Sr11In3Al4 [Fm-3m], neutral In-on-Sr antisite (6-fold site), 36-atom cell, from the pure elements | SevenNet-l3i5 (machine-learned potential) | formation enthalpy: 0.53 eV
Bi$_2$Sb$_2$SeTe$_4$S, isolated sheet | PBE0@PBE (remark: doubtful) | EA: 4.38 eV
SnS$_2$ [Fd-3m, #227], (001) facet, 10.4 Å slab | HSE06@PBE | EA: 4.78 eV [expt.: SnS2 (2H polytype, hexagonal layered, P-3m1): electron affinity 4.16 eV (single crystal, (001) face, 300 K, IPES and XPS secondary electron cut-off)]
InGa4As5 [Cm], Sb substituting for As (site 2 of 5), 1 in 15 | vdW-DF-cx (remark: doubtful: it includes the strain energy of another functional's geometry) | substitution energy: 0.70 eV
GaAl$_3$O$_6$ [R3, #146] | r²SCAN | unit-cell edge length a: 4.817 Å | lattice constant c: 13.10 Å
BaSrRuO4 [I4mm] | MACE-MPA-0 (machine-learned potential) | Voigt–Reuss–Hill shear modulus: 40.51 GPa | Hill-averaged Young's modulus: 107.5 GPa | elastic constant C$_{11}$: 145.2 GPa | elastic constant C$_{12}$: 78.59 GPa | elastic constant C$_{13}$: 77.89 GPa | elastic constant C$_{33}$: 172.5 GPa
Ru$_2$Ni$_2$Cu [C2/m, #12], (001) facet, 10.8 Å slab | GGA-PBE | electronic DOS in a window of about ±0.2 eV centered on the Fermi energy: 1.484 states/eV per atom
ZrSn3C4 [P-43m] | GGA-PBEsol | mass density: 6.409 g/cm^3 | mean distance to the closest neighbouring atom: 2.181 Å | unit-cell edge length a: 5.044 Å | average distance from Zr to its 4 nearest neighbors: 2.178 Å | average distance from Sn to its 4 nearest neighbors: 2.186 Å
AlGa$_3$N$_4$ [P3m1, #156], neutral N-site vacancy (site 3 of 4), relative to the pure elements, supercell of 32 atoms | r²SCAN | formation enthalpy: 4.03 eV
AlB2-type HfB$_2$ [P6/mmm, #191], N atom occupying a B lattice site, (0001)-oriented, in-plane biaxial strain of +1.6%, 1 of 16 sites doped | GGA-PBEsol | unit-cell edge length a: 3.176 Å | lattice constant c: 3.410 Å | average bond length at the dopant site (3 nearest neighbors): 1.880 Å | volumetric strain based on volume per atom: -0.349 %
SnSiO$_4$ [Cmmm, #65] | RPBE | calculated E$_g$: 2.25 eV
CoAgAl$_2$ [P4/mmm, #123], (110) facet, 8.1 Å slab | GGA-PBEsol (remark: doubtful) | spin polarisation near the Fermi level: -5.60 % | maximum local spin moment: 0.073 μB
HgZrS$_3$ [R-3c, #167] | HSE06@PBE | calculated E$_g$: 1.74 eV
CoCrCl$_6$, isolated sheet | GGA-PBEsol | ionization energy: 6.42 eV
SiSSe [P3m1, #156], isolated sheet, 4-layer stack | PBE+D3(BJ) (remark: doubtful) | ionization energy: 4.95 eV
HfZr$_2$CN$_2$ [Cmcm, #63] | GGA-PBE | average distance from Hf to its 6 nearest neighbors: 2.295 Å
VHfS$_4$ [P2/m, #10], isolated sheet, 1 monolayer | DFT-LDA (remark: doubtful) | WF: 5.79 eV
ScGeBiTe$_4$, isolated sheet | HSE03 (remark: doubtful) | ionization energy: 6.03 eV
fcc Ti, (001) facet, 18.3 Å slab | GGA-PBE | electronic DOS in a window of about ±0.2 eV centered on the Fermi energy: 1.832 states/eV per atom
zinc blende InAs, neutral As-on-In antisite, In-rich case, periodic cell with 32 atoms | GGA-PBEsol | formation enthalpy: 2.08 eV
InGaAlAs$_3$ [Imm2, #44], neutral Al-site vacancy, relative to the pure elements, supercell of 30 atoms | vdW-DF-cx (remark: doubtful: it includes the strain energy of another functional's geometry) | formation enthalpy: 3.60 eV
CuInSeS [Cc] | r²SCAN | ΔE$_f$: -0.60 eV/atom
NbWMo, slab model of the (010) surface, slab thickness of about 9 Å, indexed in the ordered cell, Mo atoms nearest the surface replaced with Ta | r²SCAN+rVV10 | electronic DOS in a window of about ±0.2 eV centered on the Fermi energy: 0.777 states/eV per atom
Sc$_3$InN$_4$ [C2/m, #12], neutral N-site vacancy (next to 6 Sc), relative to the pure elements, supercell of 32 atoms | GGA-PBE | formation enthalpy: 3.64 eV